rhombohedral NaZn$_{4}$AsP$_{2}$ (R-3m, No. 166) by r2SCAN shifted to the HSE06 gap => refractive index at long wavelengths 3.21, electronic permittivity 10.3, refractive index at 589 nm 3.93, birefringence at long wavelengths 0.210, birefringence at 589 nm 0.453, onset of direct absorption at 1 per μm 1.60 eV
monoclinic MnHfF$_{6}$ (manganese hafnium fluoride) (C2/m, No. 12) by r2SCAN+U+rVV10 => quadrupole coupling size (Hf) 1674 MHz, highest NQR line (Hf) 330 MHz
Bi4CdS7 (Cm) by r2SCAN+rVV10 => nearest neighbours (Cd–S) 2.56 Å, nearest neighbours (Bi–S) 2.64 Å
tetragonal Y$_{2}$ScPt$_{3}$Si$_{4}$ (yttrium scandium platinum silicide) (P-4m2, No. 115) by r2SCAN => states at the Fermi level per eV per atom of its element (Y 4d) 0.40, states at the Fermi level per eV per atom of its element (Sc 3d) 0.65, states at the Fermi level per eV per atom of its element (Pt 5d) 0.19, states at the Fermi level per eV per atom of its element (Si 3p) 0.22
monoclinic Li$_{4}$GaRuO$_{6}$ (lithium gallium ruthenium oxide) (C2, No. 5) by r2SCAN => calculated least direct gap 1.55 eV
C12H8Cl2CoN4S2 (P-1) by r2SCAN+rVV10 => shear modulus 6.0 GPa, Young's modulus 15.8 GPa, Poisson ratio 0.32, density 1.85 g/cm³, hydrostatic bulk modulus 13.7 GPa, universal anisotropy index 4.0
cubic AlNbO$_{4}$ (aluminum niobium oxide) (F-43m, No. 216) by r2SCAN => electron density of states mass 5.5 m_e, effective density of conduction states at 300 K 3.3e+20 per cm³, distance to the next conduction band 0.45 eV, hole mass 2.7 m_e, hole density of states mass 14 m_e, effective density of valence states at 300 K 1.3e+21 per cm³
AgAu7Ga3 (C2/m) by r2SCAN => formation energy -0.06 eV/atom
monoclinic C$_{4}$H$_{3}$N$_{5}$ (P2$_{1}$/c, No. 14) by r2SCAN+rVV10 => distance to the next valence band 0.00 eV
monoclinic C$_{9}$H$_{12}$O$_{5}$ (P2$_{1}$, No. 4) by r2SCAN+rVV10 => hole mass (along b) 2.5 m_e
V4WFe (P4/mmm) by r2SCAN => interband ε2 (0.5 eV) 102, interband ε2 (0.75 eV) 56, interband ε2 (1 eV) 52, interband ε2 (1.25 eV) 43, interband ε2 (1.5 eV) 35, interband ε2 (2 eV) 27
Pd3Se (Cmcm) by r2SCAN => resistivity times mean free path along worst axis 17.8 ×10⁻¹⁶ Ω m²
Na2C2 (I41/acd) by r2SCAN => formation energy 0.11 eV/atom [experiment: formation enthalpy 17.16 kJ/mol (powder, 298.15 K, National Bureau of Standards selected value from thermochemical measurements)]
fcc Pr by r2SCAN (remark: metallic, and in good metals electrons carry most of the heat) => bulk over shear modulus 2.16, longitudinal sound speed 2.84 km/s, transverse sound speed 1.52 km/s, mean sound speed 1.70 km/s, Debye temperature 152 K, minimum lattice thermal conductivity 0.30 W/(m K) [experiment: Pr (P63/mmc): longitudinal speed of sound 2.639 km/s (293 K), transverse speed of sound 1.51 km/s, Debye temperature 152 K (low-temperature limit)]
trigonal TlMgPuCl$_{6}$ (thallium magnesium plutonium chloride) (P-31c, No. 163) by r2SCAN+U => volume 31.3 Å³/atom
orthorhombic CoNi$_{3}$ intermetallic (Pmm2, No. 25) by r2SCAN (remark: metallic, and in good metals electrons carry most of the heat) => bulk over shear modulus 2.59, longitudinal sound speed 6.05 km/s, transverse sound speed 3.05 km/s, mean sound speed 3.42 km/s, Debye temperature 464 K, minimum lattice thermal conductivity 1.4 W/(m K)
orthorhombic GdCu$_{2}$ intermetallic (Imma, No. 74) by r2SCAN => states at the Fermi level per eV per atom of its element (Gd 5d) 0.98, states at the Fermi level per eV per atom of its element (Gd 4f) 0.052, states at the Fermi level per eV per atom of its element (Cu 3d) 0.074
monoclinic Y$_{2}$PtSi (yttrium platinum silicide) (P2$_{1}$/m, No. 11) by r2SCAN => states at the Fermi level 0.26 per eV per atom
monoclinic SnTe$_{5}$ (tin telluride) (C2/m, No. 12) by r2SCAN+rVV10 => electrons per atom (filled shells, Sn 5s) 1.4, band centre from the Fermi level (filled shells, Sn 5s) -7.53 eV, electrons per atom (filled shells, Sn 5p) 2.3, electrons per atom (filled shells, Te 5s) 1.9, band centre from the Fermi level (filled shells, Te 5s) -10.94 eV, electrons per atom (filled shells, Te 5p) 4.1
WRh2 (Pnma) by r2SCAN => unscreened plasma energy of free electrons 3.62 eV, least unscreened plasma energy over polarisations 3.32 eV, lowest plasmon 10.55 eV, sunlight absorbed by an opaque piece 36 %, daylight through a 10 nm film 10 %, width of hyperbolic range 0.00 eV
Na3PaU2S6 (C2/m) by r2SCAN => volume 23.1 Å³/atom
LaFeGeSi (P21/m) by r2SCAN => mean Bader basin volume (La) 21.6 Å³, mean Bader basin volume (Fe) 14.1 Å³, mean Bader basin volume (Ge) 23.8 Å³, mean Bader basin volume (Si) 16.8 Å³
trigonal Ba$_{3}$CaPa$_{2}$O$_{9}$ (barium calcium protactinium oxide) (P-3m1, No. 164) by r2SCAN shifted to the HSE06 gap => refractive index at 589 nm (across c) 1.95, refractive index at 589 nm (along c) 1.96
tetragonal Li$_{4}$OCl$_{2}$ (I4/mmm, No. 139) by HSE06 => calculated least direct gap 7.11 eV, calculated band gap with spin-orbit coupling 6.69 eV